Simulation summary

With optPBE-vdW, we obtain for Mn2Fe2PdPt (P2/m) (on the lattice of Mn2Fe2PdNi) a density of states N(E) averaged over approximately E_F ± 0.2 eV of 1.097 states/eV per atom, a spin polarization near the Fermi level of -2.34 % and a highest spin moment of any atom of 3.138 μB.
With DFT (r2SCAN), we obtain for YPdGa6 (P4/mmm) a bulk modulus B_0 of 89 GPa.
Calculations on Cs2AgBiBr6 double perovskite (at 6 GPa) with PET-OMAD-S (machine-learned potential) yield a cell volume per atom of 30 Å³ per atom.
With DFT (r2SCAN), we obtain for FeNi2Cu (P4/mmm) a cell volume per atom of 11 Å³ per atom.
Calculations on Hf3BN2 (Immm) (-2.25% biaxial strain in the (001) plane) with DFT (r2SCAN) yield a lowest Γ-point phonon frequency excluding acoustic modes (imaginary reported as negative) of 129.0 cm^-1.
Calculations on SrRuTeO6 (P312) with DFT-PBEsol (remark: without LO-TO splitting) yield a top zone-centre optical mode of 659 cm^-1.
With DFT (r2SCAN), we obtain for SiO2 (P2_1/c) (remark: without LO-TO splitting) a top zone-centre optical mode of 1216 cm^-1. In experiments on SiO2 (P42/mnm), the highest zone-centre phonon is 966.2 cm⁻¹ (Raman).
With DFT (r2SCAN), we obtain for BaMgAl (I4/mmm) (+1% uniaxial strain along [110]) a length of lattice vector a of 4.892 angstrom, a lattice constant c of 16.15 angstrom, a mass per unit volume of 3.242 g/cc, a mean nearest-neighbour (NN) spacing of 3.150 angstrom, a minimum first-shell coordination distance d_min of Ba of 3.665 angstrom and a longest Ba bond length in the first coordination shell of 4.260 angstrom.
With r2SCAN+rVV10, we obtain for Sr2CdI6 (C2/m) (on the lattice of Sr2MgI6) (remark: without LO-TO splitting) a top zone-centre optical mode of 154 cm^-1.
Calculations on L12 Pd3Sn (Pm-3m) (+1.5% biaxial strain in the (111) plane) with DFT (r2SCAN) yield a length of lattice vector a of 4.023 angstrom, a mass per unit volume of 11.17 g/cc, a mean nearest-neighbour (NN) spacing of 2.818 angstrom, a minimum first-shell coordination distance d_min of Sn of 2.818 angstrom, a longest Sn bond length in the first coordination shell of 2.872 angstrom and a (111) out-of-plane strain of -1.343 %. Measurements on unstrained Pd3Sn (Pm-3m) find a = 3.978 Å (296 K, powder XRD).
With PET-MAD-S 1.6 (machine-learned potential), we obtain for ordered Sn0.5Ge0.1Si0.4 (Imm2) a bulk modulus B_0 of 57 GPa.
With EAM (force field), we obtain for Ta2FeCoPt4 (Cmmm) a bulk modulus B_0 of 227 GPa.
With DFT (r2SCAN), we obtain for ZrSn3O8 (Pmmm) a calculated lowest direct bandgap of 2.271 eV.
Calculations on RbTlTe (R3m) with hybrid DFT (HSE06) yield a calculated lowest direct bandgap of 2.312 eV.
With DFT-PBEsol, we obtain for pyrochlore Lu2Zr2O7 a lowest Γ-point phonon frequency excluding acoustic modes (imaginary reported as negative) of 14.55 cm^-1.
Calculations on Hf2RuAl3 (R-3m) with DFT-PBEsol (remark: without LO-TO splitting) yield a top zone-centre optical mode of 485 cm^-1.